According to DFT (PBEsol), cassiterite (tin dioxide) (-1% biaxial strain in the (001) plane) has an elastic constant C13 of 155.6 GPa, an elastic constant C33 of 408.0 GPa, an elastic constant C44 of 93.69 GPa, an energy relative to the unstrained structure of 2.451 meV per atom, an average in-plane stress (tensile positive) of -3.036 GPa and a Poisson's ratio ν_H in the Hill approximation of 0.311. In experiments on unstrained SnO2 (P42/mnm), the C13 is 155.5 GPa (single crystal), the C33 is 449.6 GPa (single crystal), the C44 is 103.7 GPa (single crystal) and the Poisson's ratio is 0.29 (single crystal, Voigt-Reuss-Hill average of ultrasonic elastic constants).

At the DFT (PBEsol) level, diplatinum silicide (I4/mmm, no. 139) (at 2 GPa) shows an atomic volume of 15 Å³/atom. Experimentally, Pt2Si (I4/mmm) at ambient pressure has a volume of 15.49 Å³/atom (diffraction).

According to AM05, WRe (Pm-3m, no. 221) has a density of states N(E) averaged over approximately E_F ± 0.2 eV of 0.857 states/eV per atom.

At the PBE+D3(BJ) level, B3N2P (Imm2, no. 44) (remark: doubtful) shows a hole conductivity effective mass (directional harmonic mean) of 0.377 m0.

According to r2SCAN+D3(BJ)-ATM, Hf2CO (R3m) (remark: doubtful: it includes the strain energy of another functional's geometry) has an enthalpy of formation of -1.6 eV per atom.

According to DFT (PBEsol), Sr2ZnAs2 (I4/mmm, no. 139) (remark: doubtful: the gap is so narrow that the bands may be inverted) has a hole conductivity effective mass (directional harmonic mean) of 0.336 m0.

At the DFT (LDA) level, BeCdZnTe3 (P3m1) shows an enthalpy of formation of -0.3 eV per atom.

According to PBEsol+D3(BJ), AlB2N3 (I-4m2) (+1% biaxial strain in the (100) plane) (remark: doubtful) has a hole conductivity effective mass (directional harmonic mean) of 0.789 m0.

According to DFT (r2SCAN), TiMoC (I-4m2, no. 119) (remark: doubtful) has a ρλ product along [001] of 15.44 10⁻¹⁶ Ω m².

At the DFT (PBE) level, Ti3NbH8 (Pm-3m) shows a density of states N(E) averaged over approximately E_F ± 0.4 eV of 0.447 states/eV per atom.

According to MACE-MPA-0 (machine-learned potential), lithium fluoride has an atomic volume of 9 Å³/atom. Measurements on LiF (Fm-3m) find a volume of 8.17 Å³/atom (diffraction).

According to revPBE, platinum has a density of states N(E) averaged over approximately E_F ± 0.2 eV of 1.932 states/eV per atom and an avg. Fermi velocity v_F of 3.984 10⁵ m/s.

At the DFT (PBEsol) level, hcp magnesium (P6_3/mmc, no. 194) (remark: without LO-TO splitting) shows a highest Γ-point phonon frequency of 257 1/cm. As measured, it has a highest zone-centre phonon of 7.23 THz (hcp, 290 K, Γ3+ mode, from force-constant fit to measured phonon data).

According to GW (G₀W₀@PBE), zinc-blende ZnSe (F-43m) has a computed band gap E_g of 2.4 eV. In the lab, ZnSe (F-43m) shows a band gap of 2.58 eV (298 K, direct).

According to rev-vdW-DF2, TlBiS2 (R-3m) has an atomic volume of 28 Å³/atom. When it is measured, the volume is 26.59 Å³/atom (295 K, diffraction).

According to DFT (PBEsol), NiSi3P4 (I-42m, no. 121) (-1% biaxial strain in the (001) plane) has an energy relative to the unstrained structure of 1.933 meV per atom and an average in-plane stress (tensile positive) of -1.766 GPa.